DFT results

At the HSE06 level, Be2PO3N [P21/m] shows a computed minimum vertical gap between the valence and conduction bands of 6.75 eV.
According to HSE06, As₂PdSe₅Tl₂ [C2/c, #15] has a computed minimum vertical gap between the valence and conduction bands of 1.36 eV and a computed band gap with SOC of 1.24 eV.
At the r²SCAN level, ClFGe [P2₁3, #198] shows a computed minimum vertical gap between the valence and conduction bands of 4.09 eV.
According to HSEsol, AuIn₃Li₂Pd₂Ti₃ [I-4m2, #119] has a computed minimum vertical gap between the valence and conduction bands of 0.97 eV, a computed band gap with SOC of 0.82 eV, a crystallographic density D_x of 8.28 g/cm^3 and a decomposition energy ΔE_d (compound minus competing phases) of 40 meV/atom.
According to r2SCAN0, OF2 [Aea2] has a computed minimum vertical gap between the valence and conduction bands of 7.58 eV, a crystallographic density D_x of 1.89 g/cm^3 and a decomposition energy ΔE_d (compound minus competing phases) of 105 meV/atom.
According to r2SCAN+U, CoNiO₂ [P4/mmm, #123] has a computed minimum vertical gap between the valence and conduction bands of 3.06 eV.
At the HSE06 level, B₃H₁₂NP₂ [Amm2, #38] shows a computed minimum vertical gap between the valence and conduction bands of 6.15 eV.
At the r2SCAN+U level, MoO3 [Pna21] shows a computed minimum vertical gap between the valence and conduction bands of 2.50 eV. When MoO3 (orthorhombic alpha-MoO3, Pnma) is measured, the smallest direct gap is 3.2 eV (nanostructure, diffuse reflectance spectroscopy).